Experimentally, LiAlSe2 (Pna21) has a band gap of 3.6 eV (powder, optical band gap).
Q: What does HSE give for LiAlSe2 [Pna2_1]?
A: The calculated band gap is 4.17 eV.

Q: What does r2SCAN+rVV10 give for Li2PdGe [F-43m]?
A: The magnetic moment per atom is 0.00 Bohr magnetons per atom.

Task: estimate the Boltzmann equation in PET-MAD, on a structure that the potential relaxed and DFT didn't result for SrZn2P2 [P-3m1] (temperature: 300, grain: 20).
Answer: κ_C/(κ_P + κ_C) at 300 K (phonon BTE, ML potential) 1.30 %, Γ_4ph/Γ_total of heat-carrying modes (300 K, BTE, ML potential) 13.2 %, phonon mean free path at 50% cumulative lattice thermal conductivity at 300 K (BTE, machine-learning potential) 49.4 nm, aa component of the lattice thermal conductivity tensor at 300 K (phonon Boltzmann equation, ML interatomic potential) 9.78 W m⁻¹ K⁻¹, lattice thermal conductivity along the b axis at 300 K from the Boltzmann transport equation with a machine-learning potential 9.78 W m⁻¹ K⁻¹ and MLIP-based BTE lattice thermal conductivity along c at 300 K 7.51 W m⁻¹ K⁻¹

Experimentally, As2Te3 (monoclinic, C2/m) has a formation enthalpy of -0.0781 eV/atom (298.15 K).
Task: estimate the HSE06+D3 result for β-As2Te3.
Answer: formation energy 0.00 eV/atom

Q: What does r²SCAN give for orthorhombic RbCaF3?
A: The magnetic moment per atom is 0.00 Bohr magnetons per atom.

Task: estimate the r2SCAN+U result for FeIn(BO3)2 [R-3].
Answer: bulk modulus B_0 185 GPa

Q: What does HSE give for CaMg14ZnO16 [I4/mmm]?
A: The calculated band gap is 5.81 eV.

Q: What does Boltzmann equation in PET-MAD, on a structure that the potential relaxed and DFT didn't give for Y2GaP [Cmcm] (temperature: 300) (remark: without scattering by electrons; metallic, and in good metals electrons carry most of the heat; the lattice part leaves out scattering by electrons, so may be too high)?
A: The isotropic average of the lattice thermal conductivity κ_l at 300 K from MLP-based BTE calculations is 8.05 W m⁻¹ K⁻¹, the κ_ph at 300 K along the most thermally conductive direction, from the BTE using a machine learning potential (MLP) is 10.81 W m⁻¹ K⁻¹, the Boltzmann-transport lattice thermal conductivity κ_l along the poorest-conducting direction at 300 K from a machine-learned force field is 3.67 W m⁻¹ K⁻¹, the highest-to-lowest directional ratio of lattice thermal conductivity κ_l at 300 K obtained by solving the BTE with a machine learning potential (MLP) is 2.94, the κ_L,avg (300 K, isotopically pure, BTE, MLIP) is 8.11 W m⁻¹ K⁻¹ and the aa component of the lattice thermal conductivity tensor at 300 K (phonon Boltzmann equation, ML interatomic potential) is 9.67 W m⁻¹ K⁻¹.

Q: What does r2SCAN+DMFT at 600 K with J = 0.5 eV and a fixed double counting give for Fe5Co3 [Im-3m] (j: 0.5, double counting: fixed, bands: r2scan, kelvin: 600)?
A: The relative change in resistivity for a tenfold reduction in the assumed scattering rate is 37 %, the thermoelectric power factor S²σ of the paramagnetic phase at 600 K from DMFT is 0.0 μW/(cm K²) and the electronic thermal conductivity κ_e in the paramagnetic state at 600 K from DMFT is 41.8 W m⁻¹ K⁻¹.

Q: What does r²SCAN give for OsGe [P2_13]?
A: The largest principal value of the r2SCAN BTE lattice thermal conductivity tensor at 300 K is 9.04 W m⁻¹ K⁻¹ and the r2SCAN lattice thermal conductivity for 50 nm grains normalized to the bulk value at 300 K is 53.1 %.

Task: estimate the r²SCAN result for BiAsTeSe2 [R3m] (remark: the doped crystal may be unstable).
Answer: r2SCAN electron-phonon coupling constant λ at a doping of 0.05 electrons per atom 1.21, r2SCAN logarithmically averaged phonon energy ħω_log with 0.05 added electrons per atom 8.5 meV, anisotropic T_c at a doping of 0.05 electrons per atom (r2SCAN) 10.3 K and r2SCAN superconducting transition temperature at a doping of 0.05 electrons per atom 9.9 K

Q: What does r²SCAN give for Cd3Se2S [Cc]?
A: The κ_ph ∥ c (300 K, BTE, r2SCAN) is 6.96 W m⁻¹ K⁻¹.

Q: What does r²SCAN give for YZr2Sn [I4/mmm]?
A: The mass per unit volume is 6.66 g/cm3, the cohesive energy (E_coh) is 5.02 eV/atom and the DOS at E_F is 1.036 per eV per atom.

Task: estimate the DD-RSH-CAM with spin-orbit coupling result for MgZn2S3 [Cc].
Answer: calculated band gap 4.51 eV

Q: What does r2SCAN+rVV10 give for BiSnTe3 [R3m]?
A: The formation energy is -0.23 eV/atom.

Q: What does r²SCAN give for Pr3Co13B2(11-22) surface [P6/mmm]?
A: The surface energy σ is 1.81 J/m2.

Task: estimate the AMSET without the carriers' screening of phonons (r2SCAN's bands fitted to HSE06's, with spin-orbit coupling) result for AuGaTeS [Cc].
Answer: relative contribution of polar optical phonons to electron scattering in the pure crystal at 600 K 92 %, best-to-worst-axis S²σ ratio at 600 K from AMSET, at the electron concentration that maximizes the best-axis S²σ 1.4, n-type PF_max at 600 K (AMSET, best axis) 21.5 μW/(cm K²), AMSET n-type conductivity at 600 K for n = 10¹⁹ cm⁻³ 83 S/cm and electron drift mobility μ computed using AMSET at a carrier density of 10¹⁹ cm⁻³ and 600 K 52 cm²/Vs

Q: What does r²SCAN give for Dy4GaS2 [Cmcm]?
A: The atomic volume is 23.8 Å³ per atom.

Experiment gives Cu2ZnSiS4 (Pmn21) a volume of 18.26 Å³/atom (296 K, diffraction).
Q: What does r²SCAN give for wurtz-kesterite Cu2ZnSiS4?
A: The atomic volume is 17.9 Å³ per atom.

Task: estimate the HSE result for PbZrO4 [I4_1/a].
Answer: calculated band gap 3.03 eV

Task: estimate the r²SCAN result for perovskite CaRhO3(100) surface.
Answer: work function 5.29 eV

Q: What does r²SCAN give for Sm2AlS [Cmcm]?
A: The formation energy is -1.39 eV/atom.

Q: What does r2SCAN+rVV10 give for the (31-1) surface of Pd5Te2 [C2/m]?
A: The surface energy σ is 0.96 J/m2.

Q: What does r²SCAN give for WMoB2 [Amm2]?
A: The calculated band gap is 0.00 eV.